DFT results

Ti₂Ni (space group I4/mmm), on the lattice of Ti2Pd by DFT-r2SCAN -> calculated energy band gap 0.0 eV
Ba₂Ca₂P₂O (space group I4/mmm) by vdW-DF2 -> calculated lowest direct bandgap 0.791 eV
ZnTaVO₆ (space group P1), +3% biaxial strain in the (001) plane, other dimensions held by DFT-PBEsol -> static dielectric constant 19
In₃Ga₂AlP₆ (space group P4̄m2) by PET-OMat-S (machine-learned potential) -> shear modulus (VRH average) 37.44 GPa, modulus of elasticity (Hill average) 94.98 GPa, C11 125.5 GPa, C12 28.61 GPa, C13 50.98 GPa, C33 103.2 GPa
Sc₃Al₂GaN₆ (space group P3m1) by vdW-DF2 (remark: doubtful: it includes the strain energy of another functional's geometry) -> ΔH_f -1.6 eV/atom
K₂SrGeCl₆ (space group R3) by DFT-HSE06 -> calculated energy band gap 4.9 eV
ordered YTe₀.₅Se₁.₅ (space group P4̄m2) by DFT-PBEsol -> compression modulus 77 GPa
In2Ga3As2Sb3 (space group R3m), +0.5% biaxial strain in the (10-10) plane by DFT-PBEsol (remark: without LO-TO splitting) -> highest Γ-point phonon frequency 243 1/cm
Rb₅NaC₂O₆F₂ (space group Pm) by DFT-r2SCAN (remark: doubtful) -> hole conductivity effective mass (directional harmonic mean) 5.844 m0
Sr₂AuSb (space group Fm3̄m) by MS0 -> mean atomic volume 31 Å³/atom
Ta₄Rh₃ (space group P6/mmm) by optB86b-vdW -> ΔH_f -0.4 eV/atom
MoO₂ (space group Fm3̄m) by SOGGA -> mean atomic volume 10 Å³/atom [experiment: MoO2 (P21/c): volume 10.96 Å³/atom (diffraction)]
AgHg₂BS₄ (space group I4̄) by DFT-PBEsol -> compression modulus 76 GPa
HfSiO4 (space group I41/amd), +3% shear strain between [110] and [001] by DFT-PBEsol -> calculated energy band gap 5.3 eV [experiment: unstrained HfSiO4 (amorphous): band gap 6.0 eV]
TaAu (space group P4/mmm) by DFT-PBEsol -> electron-phonon resistivity at 300 K 13 μΩ cm
Lu₄S₄TeSe (space group C2/m) by DFT-PBEsol -> mean atomic volume 26 Å³/atom